Computed values

Within PBEsol, anatase TiO₂ in I4₁/amd (anatase-type starting geometry) (remark: without LO-TO splitting) is found to have a highest phonon wavenumber at q = 0 (without LO–TO splitting) of 621 1/cm. Experiment gives TiO2 (I41/amd) a highest zone-centre phonon of 639 cm⁻¹ (anatase, powder, Raman).
HfVS4 in P-6m2 (spins alternating (0001) planes) was studied in PBE+D3(BJ), where its mean atomic volume equals 19 Å3/atom.
Within BLYP, MnFe2Pt2Co7 in Pmm2 (+4.5% shear strain between [100] and [010]) is found to have an average DOS within approximately ±0.4 eV of the Fermi level of 1.157 states/eV per atom, a spin polarisation near the Fermi level of -44.47 % and a highest spin magnetic moment among all atomic sites of 3.295 μ_B.
Zn₃S₂Se in P3m1 ((112̄0) biaxial strain, ε = +2.4%) was studied in PBEsol, where its theoretical min. direct gap equals 1.005 eV.
PbHgTe2 in P3m1 was studied in PET-MAD-S 1.6 (machine-learned potential), where its lowest zone-centre optic mode frequency (negative when imaginary) equals 12.36 1/cm.
Within MACE-MPA-0 (machine-learned potential), BaCaHf₂O₆ in Pm (remark: doubtful) is found to have a mean atomic volume of 15 Å3/atom.
Within PBE+D3(BJ), MgSnN₂ in P3m1 is found to have a mean atomic volume of 14 Å3/atom.
RbLiBi₂O₆ in R3 was studied in MACE-MPA-0 (machine-learned potential) (remark: without LO-TO splitting), where its highest phonon wavenumber at q = 0 (without LO–TO splitting) equals 608 1/cm.
In₅Ga₂PAs₆ in R3m ((0001) biaxial strain, ε = -0.75%) was studied in PBEsol, where its mean atomic volume equals 26 Å3/atom.
Within PBE, Al₂InGaS₆ in P6̄m2 (remark: doubtful: it includes the strain energy of another functional's geometry) is found to have a formation energy per atom of -0.6 eV atom⁻¹.
wurtzite SiC was studied in PBEsol, where its a equals 3.078 Å, its lattice constant c equals 5.051 Å, its D_calc equals 3.214 g cm⁻³, its avg. NN distance rNN equals 1.884 Å, its shortest C nearest-neighbour distance equals 1.884 Å and its d_max from C to its first coordination shell equals 1.898 Å. When SiC (P63mc) is measured, a = 3.076, c = 5.058 Å (2H) and the density is 3.2 g/cm³ (2H wurtzite, single crystal, X-ray density, X-ray diffraction).
Within PET-OMAD-S (machine-learned potential), SnSi₃CGe₃ in Cm ((010) biaxial strain, ε = +1.5%) is found to have a mean atomic volume of 20 Å3/atom.